First-principles data

CsKWO2F4 (Cm) by DFT-PBEsol -> ΔEf -2.56 eV per atom
TaNiB (Cmcm) by hybrid DFT (HSE06) -> theoretical energy band gap 0.00 eV
Ti2MoS4Se2 (P-6m2), on the lattice of W2MoS4Se2 by r2SCAN+D3(BJ) -> theoretical energy band gap 0.00 eV
NiPd3Si8 (Pm-3m) by DFT (r2SCAN) -> ΔEf -0.19 eV per atom
bcc Mo, under biaxial strain of +0.8% in the (110) plane by MEAM (force field) -> atomic volume 15.7 Å^3/atom; vs observed: unstrained Mo (Im-3m): volume 15.57 Å³/atom (diffraction)
CuSc3P2Te2 (P-4m2) by DFT-PBEsol -> ΔEf -0.78 eV per atom
Cs2CoS2F (P-3m1), [0001] axis strained uniaxially by +2.25% by DFT (LDA) -> atomic volume 20.8 Å^3/atom
CaFe2Si2 (I4/mmm), -1% uniaxial strain along [100] by hybrid DFT (HSE06) -> density of states N(E) averaged over approximately EF ± 0.2 eV 0.399 states/eV per atom, spin polarisation of the electronic states near the Fermi level -14.94 %, largest on-site spin moment 3.021 μ_B
La4Ti3O12 (R-3), under biaxial strain of +1.2% in the (11-20) plane by HISS -> theoretical energy band gap 5.30 eV; vs observed: La4Ti3O12 (R-3): optical gap 3.9 eV (at an unstated temperature, from a diffuse-reflectance Tauc plot, on a powder)
ordered AlP0.75Sb0.25 (Amm2), [100] axis strained uniaxially by -1% by DFT-PBEsol -> atomic volume 22.3 Å^3/atom
α-PbF2 by hybrid DFT (HSE06) -> theoretical minimum vertical band gap 5.833 eV; vs observed: PbF2 (cubic, Fm-3m): band gap 5.0 eV
MgSc2GeO6 (R3) by SevenNet-0 (machine-learned potential) -> atomic volume 11.0 Å^3/atom